DFT results

With r2SCAN, we obtain for triclinic CuSn<sub>12</sub>Si<sub>16</sub>P<sub>3</sub> in P1 a bulk modulus B of 68 GPa.

With HSE06, we obtain for LiNbO3-type ZnTiO<sub>3</sub> a net magnetization of 0.00 μ_B/atom.

Calculations on pyroxene CaZnGe<sub>2</sub>O<sub>6</sub> with DD-r2SCANH with spin-orbit coupling yield a DD-r²SCANH direct–fundamental gap difference E<sub>g</sub>,dir − E<sub>g</sub> of 0.15 eV.

Calculations on monoclinic La<sub>3</sub>Mg<sub>7</sub>In<sub>4</sub> in C2/m with r2SCAN+rVV10 yield a net magnetization of 0.00 μ_B/atom.

Calculations on hexagonal La<sub>5</sub>Si<sub>3</sub>O<sub>13</sub> in P6<sub>3</sub>/m with r2SCAN yield a modulus of rigidity (G) of 48 GPa and a Young's modulus of 128 GPa.

With r2SCAN, we obtain for D88 Zr<sub>5</sub>Si<sub>3</sub>(11-22) surface a work function Φ of 3.64 eV.

With DD-r2SCANH with spin-orbit coupling, we obtain for Sr-hardystonite (Sr<sub>2</sub>ZnSi<sub>2</sub>O<sub>7</sub>) a calculated VBM–CBM gap of 7.81 eV.

With HSE06+D3, we obtain for rhombohedral ordered Cd<sub>0.5</sub>Zn<sub>0.5</sub>Se<sub>0.5</sub>S<sub>0.5</sub> in R3m a calculated lowest direct bandgap of 2.29 eV, a calculated band gap including spin-orbit coupling of 2.20 eV, a ρ of 5.15 g/cm³ and a formation energy with respect to competing phases of 34 meV/atom. Experiment gives Cd0.5Zn0.5Se0.5S0.5 (wurtzite, P63mc) a band gap of 2.45 eV (film, 300 K, optical transmission) and a band gap of 2.43 eV (film, 300 K, optical transmission).

Calculations on orthorhombic Ca<sub>2</sub>FeAlO<sub>5</sub> in Ima2 with r2SCAN yield a volume of 11.9 Å³/atom.

Calculations on an interstitial Be atom in tetragonal CuHg<sub>2</sub>AlSe<sub>4</sub> in I-4 with a hydrogen-like model (on r2SCAN's band mass) (remark: a hydrogen-like estimate) yield a depth of the donor charge transition level from the CBM of 0.00 eV and a deepest defect level measured from the nearest band edge of 0.01 eV.

Calculations on orthorhombic Pd<sub>3</sub>Ag<sub>5</sub>(001) surface in Cmmm with r2SCAN yield a surface formation energy of 1.28 J/m^2.

With r2SCAN+rVV10, we obtain for CdZn2S3 in Cmc21 a ρ of 4.46 g/cm³, a formation energy with respect to competing phases of 4 meV/atom and a cohesive energy per atom of 3.23 eV atom⁻¹.

Calculations on monoclinic Zr<sub>2</sub>CuSb<sub>3</sub> in P2<sub>1</sub>/m with r2SCAN+rVV10 yield a volume of 22.3 Å³/atom. As measured, Zr2CuSb3 (P-4m2) has a volume of 22.51 Å³/atom (diffraction).

Calculations on MgTiNi2Sb2 in I-42d with r2SCAN+rVV10 yield a volume of 17.4 Å³/atom.

Calculations on orthorhombic K<sub>4</sub>P<sub>3</sub>(021) surface in Cmcm with r2SCAN yield a surface formation energy of 0.24 J/m^2.

With r2SCAN, we obtain for rhombohedral ordered TbSe<sub>0.5</sub>S<sub>0.5</sub> in R-3m (remark: 4f moments left out) a net magnetization of 0.00 μ_B/atom.

With r2SCAN, we obtain for Pd7Cu in Fm-3m a Wulff shape elongation of 1, a flatness of the Wulff construction of 1, a percentage area of the main crystallographic form in the equilibrium habit of 53.9 %, a weighted surface energy γ̄ (Wulff shape) of 1.64 J/m^2, a formation energy at a particle size of 5 nm of 0.159 eV atom⁻¹ and a Wadell sphericity of the Wulff polyhedron of 0.94.

Calculations on monoclinic Tl<sub>2</sub>TeS<sub>4</sub> in P2<sub>1</sub>/c with r2SCAN+rVV10 yield a net magnetization of 0.00 μ_B/atom.

Calculations on orthorhombic Ba<sub>3</sub>Bi<sub>2</sub>O in Pbam with r2SCAN+rVV10 yield a weighted surface energy γ̄ (Wulff shape) of 0.63 J/m^2, a percentage area of the main crystallographic form in the equilibrium habit of 36 %, a flatness of the Wulff construction of 1.17, a Wulff shape elongation of 1.03, a Wadell sphericity of the Wulff polyhedron of 0.95 and a formation energy at a particle size of 5 nm of -1.512 eV atom⁻¹.

Calculations on a vacant Ti site in tetragonal ordered PbZr<sub>0.75</sub>Ti<sub>0.25</sub>O<sub>3</sub> in I4mm with r2SCAN, against HSE06's band edges yield a depth of the donor charge transition level from the CBM of 2.62 eV, an E<sub>A</sub> − E<sub>V</sub> of 0.87 eV and a deepest defect level measured from the nearest band edge of 0.87 eV.

With r2SCAN, we obtain for hexagonal Nb<sub>2</sub>CoGa<sub>3</sub> in P6<sub>3</sub>/mmc a net magnetization of 0.00 μ_B/atom.

Calculations on monoclinic LuBiO<sub>4</sub> in P2/c with r2SCAN yield a modulus of rigidity (G) of 32 GPa and a Young's modulus of 90 GPa.

With r2SCAN+rVV10, we obtain for the (110) surface of LaSc4Au5 in P4/mmm a surface formation energy of 1.30 J/m^2.

With PBEsol, we obtain for tetragonal ZnZr<sub>8</sub>N<sub>4</sub> in I4/m a ρ of 6.88 g/cm³, a formation energy with respect to competing phases of 72 meV/atom and a N(E<sub>F</sub>) of 0.69 per eV per atom.

With HSE06, we obtain for monoclinic Zn<sub>2</sub>TeO<sub>5</sub> in C2/c a net magnetization of 0.00 μ_B/atom.

With r2SCAN+rVV10, we obtain for Ca3PdGe3 in Cmcm a volume of 22.2 Å³/atom.

With HSE06, we obtain for Y3ScO6 in R-3 a calculated lowest direct bandgap of 6.26 eV.

Calculations on tetragonal ScTiAs in I4/mmm with r2SCAN yield a bulk modulus B of 112 GPa.

With r2SCAN, we obtain for tetragonal TcCuAl<sub>2</sub>(101) surface in P4/mmm a work function Φ of 4.44 eV.

With r2SCAN, we obtain for K2GeOS2 in Cmc21 a net magnetization of 0.00 μ_B/atom.

With the study of adsorption in HSE06+D4 (starting from r2SCAN's structures), we obtain for tetragonal TiMo<sub>7</sub>(001) surface in P4/mmm (remark: on one of two sides that nearly tie) a HSE06+D4 adsorption energy of hydrogen of -1.117 eV.

Calculations on tetragonal Cu<sub>15</sub>Al<sub>4</sub>Ge in P4/mmm with r2SCAN yield an average formation energy E<sub>f</sub> for a vacancy set of 0.63 eV.